First-principles data

1. PdPtAgGa in I4/mmm, tetragonal, -2% biaxial strain in the (001) plane: r2SCAN lattice constant a 4.043 Å, lattice constant c 14.79 Å, density 13.16 g/cm³, mean distance to the nearest neighbour 2.655 Å, shortest distance from Pd to its first shell of neighbours 2.619 Å, longest distance from Pd to its first shell of neighbours 3.253 Å
2. ordered Cd0.5Hg0.5Se in P4/mmm, tetragonal: r2SCAN lattice constant a 4.044 Å, lattice constant c 5.707 Å, density 8.381 g/cm³, mean distance to the nearest neighbour 2.853 Å
3. cotunnite-type lead bromide, at 2 GPa: r2SCAN lattice constant a 7.893 Å, lattice constant b 4.700 Å, lattice constant c 9.456 Å, density 6.950 g/cm³, mean distance to the nearest neighbour 2.996 Å, shortest distance from Pb to its first shell of neighbours 2.985 Å; vs experiment: PbBr2 (Pnma): a = 8.068, b = 4.767, c = 9.466 Å (on the paper's own axes); PbBr2 (Pnma) at ambient pressure: density = 6.66 g/cm³ (298 K)
4. IrNi5 in Cmmm, orthorhombic: r2SCAN lattice constant a 3.575 Å, lattice constant b 10.65 Å, lattice constant c 3.554 Å, density 11.92 g/cm³, mean distance to the nearest neighbour 2.486 Å, shortest distance from Ni to its first shell of neighbours 2.463 Å
5. N3SO2F in Cc, at 1.5 GPa: r2SCAN+D3(BJ) lattice constant a 6.708 Å, lattice constant b 12.97 Å, lattice constant c 4.813 Å, density 2.337 g/cm³, mean distance to the nearest neighbour 1.326 Å, shortest distance from O to its first shell of neighbours 1.413 Å; vs experiment: N3SO2F (Cc): a = 7.002, b = 13.512, c = 5.017 Å (150 K, X-ray diffraction, on the paper's own axes)
6. NbWMoC3 in Amm2, orthorhombic: r2SCAN lattice constant a 2.839 Å, lattice constant b 2.957 Å, lattice constant c 15.38 Å, density 10.51 g/cm³, mean distance to the nearest neighbour 2.199 Å
7. La2PtSe in P4/mmm, tetragonal: r2SCAN lattice constant a 4.298 Å, lattice constant c 6.122 Å, density 8.102 g/cm³, mean distance to the nearest neighbour 3.039 Å
8. rocksalt silver chloride: r2SCAN lattice constant a 5.545 Å, density 5.583 g/cm³, mean distance to the nearest neighbour 2.773 Å, shortest distance from Cl to its first shell of neighbours 2.773 Å, longest distance from Cl to its first shell of neighbours 2.773 Å; vs experiment: a = 5.549 Å (chlorargyrite), density = 5.556 g/cm³ (cerargyrite)
9. Pd2CuSn4 in R-3m, rhombohedral: r2SCAN lattice constant a 4.304 Å, lattice constant c 27.21 Å, density 8.573 g/cm³, mean distance to the nearest neighbour 2.674 Å, shortest distance from Sn to its first shell of neighbours 2.688 Å, longest distance from Sn to its first shell of neighbours 3.436 Å
10. BaB2ZrS3O3 in P1, triclinic: r2SCAN lattice constant a 5.553 Å, lattice constant b 5.626 Å, lattice constant c 7.184 Å, density 3.669 g/cm³, mean distance to the nearest neighbour 1.724 Å
11. Fe2PtPd in P4/mmm, tetragonal: r2SCAN lattice constant a 3.857 Å, lattice constant c 3.710 Å, density 12.43 g/cm³, mean distance to the nearest neighbour 2.676 Å
12. LiTaO2 in P63/mmc, hexagonal: r2SCAN lattice constant a 2.891 Å, lattice constant c 10.48 Å, density 9.628 g/cm³, mean distance to the nearest neighbour 2.114 Å
13. Ti2W in P-3m1: r2SCAN lattice constant a 4.486 Å, lattice constant c 2.804 Å, density 9.500 g/cm³, mean distance to the nearest neighbour 2.719 Å
14. HfNi2B2 in I4/mmm, tetragonal: r2SCAN lattice constant a 3.406 Å, lattice constant c 8.701 Å, density 10.45 g/cm³, mean distance to the nearest neighbour 2.073 Å
15. boron trichloride (BCl3) in P63/m, hexagonal, at 2 GPa: HSE06+D3 lattice constant a 5.851 Å, lattice constant c 6.196 Å, density 2.118 g/cm³, mean distance to the nearest neighbour 1.727 Å, shortest distance from B to its first shell of neighbours 1.727 Å, longest distance from B to its first shell of neighbours 1.727 Å; vs experiment: BCl3 (BCl3 type, P63/m) at ambient pressure: a = 6.08, c = 6.55 Å (108 K); BCl3 (hexagonal, P63) at ambient pressure: density = 1.8 g/cm³ (calculated from crystal structure)
16. Ba4SiGeO8 in Pmn21, at 4 GPa: HSE06 lattice constant a 5.770 Å, lattice constant b 7.458 Å, lattice constant c 10.21 Å, density 5.879 g/cm³, mean distance to the nearest neighbour 1.947 Å, shortest distance from Ge to its first shell of neighbours 1.734 Å